DFT results

monoclinic HfZrCl8 (space group P2) was studied in PBE0@PBE, where its theoretical band gap equals 5.98 eV.
hexagonal FeRh2Ni (space group P-6m2) was studied in DFT (PBEsol) (remark: doubtful), where its theoretical band gap equals 0.00 eV.
monoclinic BaSr3O2I4 (space group Cm) was studied in HSE06@PBE, where its theoretical band gap equals 4.41 eV.
The (11-20) surface of Zn2SSe (space group P3m1) (5.9 Å film) was studied in DFT-LDA, where its theoretical band gap equals 2.55 eV.
a (110)-oriented cubic NaAgO surface (space group F-43m) (thickness t = 4.0 Å) was studied in HSEsol, where its theoretical band gap equals 2.01 eV.
Within HSE06@PBE, 3R-molybdenum disulfide is found to have a theoretical band gap of 1.23 eV.
Within r2SCAN+rVV10, a (001)-oriented cubic GaTa4Se8 surface (space group F-43m) (thickness t = 5.2 Å) is found to have a theoretical band gap of 0.00 eV. Measurements on bulk GaTa4Se8 (cubic lacunar spinel, F-43m) find a band gap of 0.12 eV (300 K, optical conductivity).
monoclinic AlGa3N4 (space group Cm) was studied in DFT-LDA, where its theoretical band gap equals 2.57 eV. In the lab, AlGa3N4 (alloy, P63mc) shows a band gap of 3.95 eV (film, 106 nm, 300 K, spectroscopic ellipsometry).
Within r2SCAN+D3(BJ), a (111)-oriented L12 HfRh3 surface (thickness t = 11.2 Å) is found to have a theoretical band gap of 0.00 eV. Measurements on bulk HfRh3 (Cu3Au type, Pm-3m) find a band gap of 0 eV (a metal, no gap).
rhombohedral MgCdSn2O6 (space group R3) was studied in DFT (r2SCAN), where its theoretical band gap equals 2.43 eV.
Within HSE06@PBE, ferroelectric LiNbO3 (space group R3c) is found to have a theoretical band gap of 5.45 eV. As measured, it has an optical gap of 3.81 eV (optical absorption).
Within B3LYP, tetragonal Mg3Zn2O5 (space group I4/mmm) is found to have a theoretical band gap of 4.47 eV.
A sheet of GaS (space group R-3m) (3 layers) was studied in DFT-LDA, where its theoretical band gap equals 1.49 eV. In experiments on GaS (3-layer polytype, R-3m), the band gap is 2.55 eV (film, room-temperature photoluminescence).
Within HSE06@PBE, trigonal PbGeC2 (space group P3m1) is found to have a theoretical band gap of 0.78 eV.
Within HSE06@PBE, trigonal SiGe3O8 (space group P3m1) is found to have a theoretical band gap of 4.76 eV.
Within WC, trigonal ScAlN2 (space group P3m1) is found to have a theoretical band gap of 3.21 eV.
Within hybrid DFT (HSE06), cubic PbNbO3 (space group Pm-3m) is found to have a theoretical band gap of 0.00 eV.
TaGa3 (space group I4/mmm) was studied in DFT-LDA, where its theoretical band gap equals 0.00 eV.
Within HSE06@PBE, a (100)-oriented tetragonal Ga2AlP3 surface (space group I-4m2) (thickness t = 5.8 Å) is found to have a theoretical band gap of 1.08 eV.
hexagonal MgBi (space group P-6m2) was studied in DFT-LDA, where its theoretical band gap equals 0.00 eV.
CdZnS2 (space group R3m) was studied in hybrid DFT (HSE06), where its theoretical band gap equals 2.49 eV.
Within GW (G0W0@PBEsol), tetragonal AlGaN2 (space group P4/mmm) is found to have a theoretical band gap of 2.45 eV.
hexagonal HfRhGe (space group P-62m) was studied in SCAN, where its theoretical band gap equals 0.00 eV.
Within HSE06@PBE, a 2D sheet of monoclinic In4Se3S (space group Cm) (layer count 2) is found to have a theoretical band gap of 1.80 eV.